Calculated properties

According to WC, Ta substituting for Ti in ZrTi2Pt9 (P4/mmm) (substituted fraction x = 1/4) (remark: doubtful: it includes the strain energy of another functional's geometry) has a substitutional energy of 1.1 eV.
According to r²SCAN, Hf2Te (C2/m) has a volume per atom of 24 Å³ per atom.
At the PET-OMAD-S (machine-learned potential) level, PdSn4 (P4/nbm) shows a volume per atom of 23 Å³ per atom. As measured, PdSn4 (Aea2) has a volume of 23.55 Å³/atom (diffraction).
According to PBEsol+DMFT, Ca3FeN3 (Cmcm) has a theoretical VBM–CBM gap of 0.2 eV.
At the r2SCAN+rVV10 level, La substituting for Sc in ScIrCoGa (F-43m) (substituted fraction x = 1/8) shows a N(E) within ~0.4 eV of EF of 0.327 states/eV per atom.
According to rev-vdW-DF2, the (100) surface of Ga4AlPSb4 (Imm2) (film 4.2 angstroms in thickness) has an E_vac − E_VBM of 4.8 eV.
According to PBEsol, P substituting for N in Ca4Pd2N (I4/mmm) (substituted fraction x = 1/5) has a N(E) within ~0.4 eV of EF of 0.440 states/eV per atom.
According to LDA, the (010) surface of TaW2Mo (Immm) (film 8.9 angstroms in thickness) has a theoretical VBM–CBM gap of 0.0 eV.
At the HSE06 level, the (100) surface of BaAg2In2 (P4/nmm) (film 7.2 angstroms in thickness) shows a theoretical VBM–CBM gap of 0.0 eV.
According to SCAN0, Cd substituting for Fe in La2FeAlO6 (I4/m) (substituted fraction x = 1/4) (remark: not the ground state) has a theoretical electronic gap between occupied and empty levels of 3.242 eV, a total spin moment per cell of 12 μ_B and a maximum site-projected spin moment of 4.275 μ_B.
According to r2SCAN+rVV10, ScVF6 (Fm-3m) has a maximum site-projected spin moment of 1.645 μ_B.
At the r²SCAN level, Cd substituting for Mg (14-fold site) in Mg4Zn3 (P6/mmm) (substituted fraction x = 1/24) shows a N(E) within ~0.4 eV of EF of 0.292 states/eV per atom.
At the PET-OMat-S (machine-learned potential) level, HfCoSi3 (Cmmm) shows a min. optical phonon freq. at Γ (imag. as negative) of 81.02 cm^-1.
At the r2SCAN+D3(BJ) level, the (001) surface of SrZrO3 (strontium zirconium oxide) (C2/c) (film 11.1 angstroms in thickness) shows a γ_surf of 1.2 J m⁻².
According to rev-vdW-DF2, Sr substituting for Ba in BaMg2AuAg (I4mm) (substituted fraction x = 1/5) has a N(E) within ~0.4 eV of EF of 0.492 states/eV per atom.
According to MACE-MPA-0 (machine-learned potential), Mo substituting for Si in wurtzite-stannite MgCu2SiS4 (substituted fraction x = 1/4) has a substitutional energy of 1.5 eV.
At the PET-OMAD-S (machine-learned potential) level, Pt substituting for Mo (10-fold site) in MoAl4 (Cm) (substituted fraction x = 1/6) shows a substitutional energy of -0.9 eV.
At the LDA level, ZrCuAl2 (P4/mmm) shows a N(E) within ~0.4 eV of EF of 0.406 states/eV per atom.
At the vdW-DF-cx level, a neutral Si-site vacancy in HfSn2SiO8 (I-4m2) (48 atoms per supercell, pure elements as reference) (remark: doubtful: it includes the strain energy of another functional's geometry) shows a formation energy of 13.6 eV.
At the r2SCAN+rVV10 level, In2Ga3P5 (I-4m2) shows a theoretical largest gap near EF of 1.575 eV and a theoretical electronic gap between occupied and empty levels of 1.575 eV. In the lab, Ga0.6In0.4P (alloy, F-43m) shows an optical gap of 1.85 eV (approximate, 3.5-4 nm film made by ion implantation on GaP(111), optical absorption).
At the PET-OMat-S (machine-learned potential) level, Pt substituting for Pd in CoPdZn6 (P4/mmm) (substituted fraction x = 1/4) (remark: doubtful: it relaxed to a cell whose proportions differ from the given one's by over 8%) shows a substitutional energy of -0.1 eV.
At the MS-B86bl level, the (001) surface of Sc3Se2S (Immm) (film 5.7 angstroms in thickness) (remark: doubtful: it includes the strain energy of another functional's geometry) shows a γ_surf of 0.6 J m⁻².
At the r²SCAN level, Cr substituting for Mo (site 1 of 2) in delta-molybdenum mononitride (P63mc) (substituted fraction x = 1/16) shows a substitutional energy of 0.2 eV.
At the HSE06 level, tetragonal yttrium tantalate (I41/a) shows a median energy of optical excitations of 10.77 eV.
At the r2SCAN-L level, 4H-silicon carbide (P63mc) shows a theoretical largest gap near EF of 2.500 eV and a theoretical electronic gap between occupied and empty levels of 2.500 eV. Experimentally, it has a band gap of 3.2 eV (4H, 300 K).
At the r2SCAN-L level, ZrTa4C5 (I4/mmm) shows a N(E) within ~0.4 eV of EF of 0.300 states/eV per atom.
At the TM level, the (100) surface of TiPt5 (Cmmm) (film 5.8 angstroms in thickness) shows a theoretical VBM–CBM gap of 0.0 eV.
At the r²SCAN level, F substituting for O in Ba2IrZnO6 (Fm-3m) (substituted fraction x = 1/18) (remark: not the ground state) shows a total spin moment per cell of 8 μ_B and a maximum site-projected spin moment of 1.234 μ_B.
At the MS-B86bl level, S substituting for P (site 2 of 3) in In4Al2P3As3 (Pmm2) (substituted fraction x = 1/6) shows a theoretical largest gap near EF of 0.711 eV and a theoretical electronic gap between occupied and empty levels of 0.000 eV.
According to r2SCAN+D3(BJ), 4Hc-tantalum diselenide has a N(E) within ~0.4 eV of EF of 0.637 states/eV per atom.
At the HSE06 level, Se substituting for N in Co4N (Pm-3m) (1 in 8) shows a total spin moment per cell of 56.37 μ_B and a maximum site-projected spin moment of 2.199 μ_B.
According to RS-DDH, As substituting for Se in Ca2SeTe (P4/mmm) (10% As) has a theoretical largest gap near EF of 1.387 eV, a theoretical electronic gap between occupied and empty levels of 1.109 eV and a total spin moment per cell of 1 μ_B.